LiZnGe (P-6m2): calculated and measured properties

Volume: calculated: GGA-PBE 16.62 Å³/atom; r²SCAN 16.09 Å³/atom; r2SCAN+rVV10 15.89 Å³/atom | measured: 16.49 Å³/atom (diffraction)